First-principles data

Sr4Mg3 in I4/mmm, (110) surface / r2SCAN / surface energy: 0.43 J/m2
ZrTa₂Si₂C₂ in R3̄m, No. 166 / r2SCAN / bulk modulus: 204 GPa
Ni5AlP in P4/mmm, (112) surface, no spin / r2SCAN / work function: 4.92 eV
Mg₂Ti₃Pd₁₇Au₆ in P4/mmm, No. 123 / r2SCAN / volume: 15.5 Å³/atom
Lu15In4HfN20 in R3m / r2SCAN / energy of formation: -1.64 eV/atom
ZnBeAlPN4 in I-4, (112) surface / r2SCAN (remark: may be polar) / surface energy: 2.69 J/m2
SmTaON₂ in P2₁2₁2₁, No. 19 / GW (G0W0 from r2SCAN) (remark: 4f levels left out) / theoretical band gap: 2.39 eV
NbPt₅Si₂ in P4/mcc, No. 124, (101)-oriented surface / r2SCAN+rVV10 / work function: 4.98 eV
Mg₃Cr₂F₁₂ in P4̄2₁m, No. 113 / r2SCAN / largest atomic moment: 2.38 μB / magnetisation: 0.00 T / lead of parallel spins over the best other order: -8 meV per magnetic atom
Rh₂Si₃Te₃ in R3̄, No. 148 / r2SCAN+rVV10 / volume: 21.3 Å³/atom
LiBe₂InTe₄ in I4̄2m, No. 121 / r2SCAN+rVV10 / density: 5.02 g/cm³ / energy above competing phases: 45 meV/atom / cohesive energy: 3.32 eV/atom
In₂SeS₂ in R3̄m, No. 166 / HSE06 / theoretical least direct gap: 1.46 eV / theoretical band gap with spin-orbit coupling: 1.12 eV
Zn₂₄Be₇SiTe₃₂ in P4̄3m, No. 215 / HSEsol / volume: 26.7 Å³/atom
RbAt in Pm3̄m, No. 221, (110)-oriented surface / r2SCAN+rVV10 / ionization energy: 4.92 eV
Nb₄MoO₁₃ in P1, No. 1, He at an interstitial site (Heᵢ) / r2SCAN / binding energy of one added He atom: -0.42 eV / volume that one added He atom takes up: 0.9 Å³ / change of the cell's net moment with one He atom added: 0.00 μB
MgPtTe in F-43m / r2SCAN / energy of formation: -0.73 eV/atom
ScCoGa5 in P4/mmm, (112) surface / learned potential, on a structure that it relaxed and DFT didn't / adsorption energy of N by a learned potential, on a structure that it relaxed and DFT didn't: -0.41 eV / adsorption energy of N2 by a learned potential, on a structure that it relaxed and DFT didn't: -0.51 eV / adsorption energy of N less that of N2 by a learned potential, on a structure that it relaxed and DFT didn't: 0.10 eV
MgCrN₂ in R3̄m, No. 166 / r2SCAN / energy of formation: -0.84 eV/atom
Mg6Hf9N16 in I-42m, (112) surface / r2SCAN / surface energy: 1.70 J/m2
alpha-ZnP₂ / r2SCAN+rVV10 / shear modulus: 47 GPa / Young's modulus: 118 GPa; vs measured: shear modulus 39.3 GPa (single crystal, ultrasonic velocities)
CoRu₇ in P6̄m2, No. 187 / r2SCAN / net moment: 0.00 μB/atom
CaLaTe2 in P4/mmm, face: (0 0 1) / r2SCAN+rVV10 / mean surface energy of the equilibrium shape: 0.54 J/m² / flatness of the equilibrium shape: 1.01 / elongation of the equilibrium shape: 1 / formation energy of a 5 nm particle: -1.684 eV per atom / share of the equilibrium shape on {001}: 33 %
Mg₈Hg₂AlMoTe₁₂ in P1, No. 1 / r2SCAN+rVV10 / energy of formation: -0.64 eV/atom
KSrCaNClF in P3m1, No. 156 / r2SCAN / net moment: 0.00 μB/atom
TcIn7Ga24P32 in P-43m / r2SCANh / volume: 21.2 Å³/atom
La4HfN5 in R-3m / r2SCAN / bulk modulus: 152 GPa
CsCu₇ in C2/m, No. 12 / r2SCAN+rVV10 / volume: 23.5 Å³/atom
Ni₂CuSi in P4/mmm, No. 123 / r2SCAN / bulk modulus: 197 GPa
CsSc3Ta2W2O16 in P2/c, (100) surface / HSE06, as a correction to r2SCAN / ionisation energy by HSE06 at the most stable face: 4.19 eV / electron affinity by HSE06: -0.76 eV
Ti₄Si₂N₃ in P6₃/mmc, No. 194, (101̄0)-oriented surface, slab: large / RPBE / adsorption energy of CO by RPBE: -0.85 eV
Al2TaSe4 in P-3m1 / r2SCAN+rVV10 / bulk modulus: 34 GPa
La₁₆Ni₈O₃₃ in I4̄, No. 82 / r2SCAN / volume: 13.3 Å³/atom